crystal  symmetry  system  functional  remark  result  expt.
BiSc3S6  P21/m  -  r2SCAN+D4  -  mean atomic volume 20.7 Å3/atom  -
La2Ir3Pb5  Ibam  -  r2SCAN  -  formation energy from the elements -0.31 eV per atom  -
SrTh2As3  Immm  (010) surface  r2SCAN+rVV10  -  surface energy per unit area 0.84 J m⁻²  -
Gd2Tl intermetallic  P63/mmc  (11-20)-oriented surface  r2SCAN  -  surface energy per unit area 0.90 J m⁻²  -
scandium iridium germanide ScIrGe  Pnma  (101)-oriented surface  r2SCAN+rVV10  -  WF 3.64 eV  -
calcium silver selenide CaAg2Se2  P-3m1  -  G₀W₀@r2SCAN (with r2SCAN's spin-orbit coupling added)  -  theoretical E_g^dir (G0W0+SOC) 1.58 eV; theoretical offset of the smallest direct gap above the band gap in G0W0 with SOC 0.00 eV  -
yttrium tin selenide Y5SnSe5  C2/m  -  r2SCAN  -  ρ_calc 5.28 g/cm^3; formation energy with respect to competing phases 2 meV per atom; cohesive energy of the solid 5.24 eV per atom; density of states at the Fermi energy 0.20 per eV per atom  -
barium yttrium oxide Ba5YO6  C2/m  -  r2SCAN  -  mean atomic volume 19.6 Å3/atom  -
SrNb4O6  P4/mmm  interstitial Mg  r2SCAN  -  binding energy of a single interstitial Mg atom -0.95 eV; insertion voltage V_ins (one Mg atom added) -0.48 V; relaxation volume of one Mg interstitial 10.8 Å³; Δμ_tot of the cell upon incorporation of a single Mg atom 0.00 Bohr magnetons  -
Ta2MoBe2 intermetallic  P4/mbm  (301)-oriented surface  r2SCAN  -  WF 4.32 eV  -
magnesium vanadium oxide Mg5VO6  C2/m  -  HSE06  -  formation energy from the elements -2.74 eV per atom  -
cuspidine-type Ga2Nd4O9  -  -  r2SCAN  4f moments left out  magnetic moment 0.00 Bohr magnetons per atom  -
silver tantalum sulfide AgTaS3  Cmcm  -  the study of doping limits (r2SCAN, against HSE06's band edges)  -  E_C − E_F at the n-type doping limit -0.10 eV; p-type dopability limit above the valence band edge -0.29 eV  -
CsYCdSe3  Cmcm  -  r2SCAN+rVV10  -  theoretical E_gap 2.66 eV  optical gap = 2.54 eV (for light along the 11.1 Å axis, at an unstated temperature, by optical absorption, on a single crystal)
BiAs  R3m  -  r2SCAN+D4  -  ρ_calc 8.41 g/cm^3; formation energy with respect to competing phases -44 meV per atom; density of states at the Fermi energy 0.02 per eV per atom  -
Pd4Au intermetallic  Immm  (001)-oriented surface  r2SCAN  -  WF 5.19 eV  -
yttrium mercury silicide Y16HgSi31  Fmm2  -  r2SCAN  -  formation energy from the elements -0.55 eV per atom  -
Tc2P3  C2/m  -  r2SCAN  -  ρ_calc 6.69 g/cm^3; formation energy with respect to competing phases -6 meV per atom; cohesive energy of the solid 5.13 eV per atom; density of states at the Fermi energy 0.27 per eV per atom  -
CNi16O48Si15  P1  -  r2SCAN+U  -  maximum magnetic moment on an individual atom 1.72 Bohr magnetons; spontaneous magnetization 0.00 T; energy gain of the FM state over the most stable alternative spin configuration -1 meV per magnetic atom  -
chalcopyrite copper aluminium disulphide  I-42d  -  r2SCANh  -  theoretical E_gap 3.01 eV  band gap = 3.55 eV (as the free exciton's energy, at 10 or 77 K, by photoluminescence, on a single crystal)
MnFe3Al2  Cmmm  -  r2SCAN  -  B_0 129 GPa  -
hafnium germanide HfGe  Pnma  (110)-oriented surface  PBEsol  -  surface energy per unit area 1.64 J m⁻²  -
CuTi2S4  R-3m  (01-18) surface  r2SCAN  -  surface energy per unit area 0.63 J m⁻²  -
niobium molybdenum boride Nb15MoB16  Cmm2  -  r2SCAN  -  magnetic moment 0.00 Bohr magnetons per atom  -